Simulation summary

Zr2Ni12Si7 in P-3 by DFT (PBEsol) => near-Fermi-level density of states (DOS, window half-width ≈ 0.4 eV) 0.529 states/eV per atom
ordered Hf1.5Zr1.5Ru2Ir in P4/mmm by DFT (r2SCAN) => near-Fermi-level density of states (DOS, window half-width ≈ 0.4 eV) 0.539 states/eV per atom
α-CV2, at 10 GPa by DFT (PBEsol) => near-Fermi-level density of states (DOS, window half-width ≈ 0.4 eV) 0.631 states/eV per atom
Sc6SnTe4S in C2/m by r2SCAN+rVV10 => near-Fermi-level density of states (DOS, window half-width ≈ 0.4 eV) 0.525 states/eV per atom
CrTa4NbC6 in P2/m by DFT (PBEsol) => near-Fermi-level density of states (DOS, window half-width ≈ 0.4 eV) 0.382 states/eV per atom, spin polarization around the Fermi energy 7.80 %, G_VRH 211.6 GPa, Hill-averaged Young's modulus 518.8 GPa, maximum atom-resolved spin moment 1.568 μ_B, Poisson's ratio (Hill) 0.226
normal spinel iron orthotitanate by DFT (r2SCAN) => near-Fermi-level density of states (DOS, window half-width ≈ 0.4 eV) 0.440 states/eV per atom, spin polarization around the Fermi energy -100 %, maximum atom-resolved spin moment 3.649 μ_B [measured: Fe2TiO4 (phase not stated): ordered moment 4.2 μB (for Fe, 4.2 K)]
WAlO4 in Cm by DFT (r2SCAN) => near-Fermi-level density of states (DOS, window half-width ≈ 0.4 eV) 0.180 states/eV per atom, configurational energy (C2/m ordering taken as zero) 146.0 meV per atom
MgVN2 in R-3m, spins alternating (10-11) planes by DFT (r2SCAN) => near-Fermi-level density of states (DOS, window half-width ≈ 0.4 eV) 0.479 states/eV per atom, maximum atom-resolved spin moment 0.512 μ_B, energy relative to the solution obtained from ferromagnetic initial spins 81.43 meV per V atom
Ta8NbV5 in Pm, -1% uniaxial strain along [100] by DFT (r2SCAN) => near-Fermi-level density of states (DOS, window half-width ≈ 0.4 eV) 1.417 states/eV per atom, strain energy E_s 0.580 meV per atom, uniaxial stress (tension positive) -1.028 GPa
ordered LuAs0.125P0.375Sb0.5 in I4/mmm by BEEF-vdW => near-Fermi-level density of states (DOS, window half-width ≈ 0.4 eV) 0.123 states/eV per atom
Au12Sn3Sb in Fmm2 by TM => near-Fermi-level density of states (DOS, window half-width ≈ 0.4 eV) 0.276 states/eV per atom
Co2PtSiGe in Amm2, at 2 GPa by DFT (PBEsol) => near-Fermi-level density of states (DOS, window half-width ≈ 0.4 eV) 0.798 states/eV per atom, maximum atom-resolved spin moment 0.884 μ_B
Lu2Nb2O7 in Fd-3m by TASK => near-Fermi-level density of states (DOS, window half-width ≈ 0.4 eV) 0.294 states/eV per atom
Ta3MoN2 in P3m1 by GAM => near-Fermi-level density of states (DOS, window half-width ≈ 0.4 eV) 0.539 states/eV per atom
TaAlSi in P21/m, +1.5% biaxial strain in the (010) plane by DFT (PBEsol) => near-Fermi-level density of states (DOS, window half-width ≈ 0.4 eV) 0.384 states/eV per atom, strain energy E_s 4.085 meV per atom, avg. in-plane stress (+ = tension) 2.977 GPa
La4PdPt3Si4 in Cc by DFT (r2SCAN) => near-Fermi-level density of states (DOS, window half-width ≈ 0.4 eV) 0.601 states/eV per atom, configurational energy (C2 ordering taken as zero) 0.166 meV per atom
Zr8V3CrIr4 in Pm-3m by DFT (r2SCAN) => near-Fermi-level density of states (DOS, window half-width ≈ 0.4 eV) 0.623 states/eV per atom, spin polarization around the Fermi energy -60.23 %, maximum atom-resolved spin moment 2.086 μ_B
Pt2Ni3TiAl6 in Amm2, +0.75% uniaxial strain along [100] by DFT (PBEsol) (remark: doubtful: the average over energy may be far from the value at the Fermi level itself, and can even change the other way) => near-Fermi-level density of states (DOS, window half-width ≈ 0.4 eV) 0.474 states/eV per atom
TiRe3S4Se4 in P3m1 by DFT (LDA) => near-Fermi-level density of states (DOS, window half-width ≈ 0.4 eV) 0.774 states/eV per atom
FeSi5 in I4/mcm by hybrid DFT (HSE06) => near-Fermi-level density of states (DOS, window half-width ≈ 0.4 eV) 0.342 states/eV per atom
CoCu11 in C2/m, +3% biaxial strain in the (010) plane by DFT (PBEsol) => near-Fermi-level density of states (DOS, window half-width ≈ 0.4 eV) 0.537 states/eV per atom, spin polarization around the Fermi energy -37.32 %, maximum atom-resolved spin moment 1.298 μ_B, avg. in-plane stress (+ = tension) 7.929 GPa
In4HgS3 in P2/c by SG4 => near-Fermi-level density of states (DOS, window half-width ≈ 0.4 eV) 0.294 states/eV per atom
Zr2Co2GeSb in I-42d by SOGGA11 => near-Fermi-level density of states (DOS, window half-width ≈ 0.4 eV) 1.193 states/eV per atom
Ni6Pd2Sn3Sb in Pmm2 by DFT (r2SCAN) => near-Fermi-level density of states (DOS, window half-width ≈ 0.4 eV) 0.616 states/eV per atom
Ba4Hf3Te10 in I4/mmm by DFT (r2SCAN) => near-Fermi-level density of states (DOS, window half-width ≈ 0.4 eV) 0.149 states/eV per atom
TaV2WTe8 in Imm2 by r2SCAN+rVV10 => near-Fermi-level density of states (DOS, window half-width ≈ 0.4 eV) 0.435 states/eV per atom, spin polarization around the Fermi energy 26.75 %, maximum atom-resolved spin moment 1.385 μ_B
Ir2ZnAl in P42/mmc by WC (remark: doubtful) => near-Fermi-level density of states (DOS, window half-width ≈ 0.4 eV) 0.297 states/eV per atom
NbWTi2O8 in C222 by DFT (LDA) => near-Fermi-level density of states (DOS, window half-width ≈ 0.4 eV) 0.448 states/eV per atom
TiW2TaCo8 in P3m1 by DFT (r2SCAN) => near-Fermi-level density of states (DOS, window half-width ≈ 0.4 eV) 1.099 states/eV per atom, spin polarization around the Fermi energy -30.50 %, maximum atom-resolved spin moment 1.736 μ_B
Ti6ZnSn in P4/mmm by DFT (r2SCAN) => near-Fermi-level density of states (DOS, window half-width ≈ 0.4 eV) 1.222 states/eV per atom
Sr2CoO3Cl in P4/nmm, spins alternating (100) planes by HISS => near-Fermi-level density of states (DOS, window half-width ≈ 0.4 eV) 0.184 states/eV per atom, spin polarization around the Fermi energy 26.75 %, maximum atom-resolved spin moment 1.923 μ_B [measured: Sr2CoO3Cl (P4/nmm): ordered moment 2.82 μB (for Co, 3 K, neutron powder diffraction)]
CsUAgS3 in Cmcm by DFT (PBEsol) => near-Fermi-level density of states (DOS, window half-width ≈ 0.4 eV) 0.977 states/eV per atom, spin polarization around the Fermi energy 98.40 %, maximum atom-resolved spin moment 1.828 μ_B